Within DFT (PBEsol), a P dopant on a C site (next to 3 Ta and 3 Ti) in C3 Nb1 Ta1 Ti1 (space group #156) (8.33% P) is found to have a density of states within about 0.4 eV of the Fermi level of 0.339 states/eV per atom.
A H dopant on an O site in beta-cristobalite SiO₂ (space group #122) (1 in 16) was studied in DFT (r2SCAN), where its lattice constant a equals 5.106 Å, its lattice constant c equals 7.369 Å, its mean distance from the doped site to its 2 nearest neighbours equals 1.764 Å and its change in volume per atom equals 6.420 %.
Sr2NiMoO6 (space group I4/m) was studied in DFT (PBEsol), where its lattice constant a equals 5.496 Å and its lattice constant c equals 7.880 Å. As measured, it has a = 5.547, c = 7.897 Å (295 K, neutron powder diffraction).
Within HSE03, a Ga dopant on a Si site (site 1 of 2) in Ge1 N4 Si2 (space group #11) (1 in 8) is found to have a calculated widest gap near the Fermi level of 4.176 eV, a calculated gap between filled and empty levels of 0.000 eV, a net spin moment of the cell of 0.995 μB and a largest spin moment on one atom of 0.274 μB.
The (110) surface of cubic BAs (space group F-43m) (16.9 Å film) was studied in DFT (PBEsol), where its ionization energy equals 5.08 eV.
A two-dimensional (2D) nanosheet of Hf2 S6 Zr1 (space group #12) (2 layers) was studied in PBE0@PBE, where its electron affinity equals 4.57 eV.
Within hybrid DFT (HSE06), the neutral C vacancy (site 2 of 6) in C6 Si5 Sn1 (space group #156) (48-atom cell) is found to have a calculated widest gap near the Fermi level of 0.584 eV and a calculated gap between filled and empty levels of 0.584 eV.
Within DFT (r2SCAN), a (001)-cut slab of Hg1 Na1 (about 8 Å thick) is found to have a work function of 2.90 eV.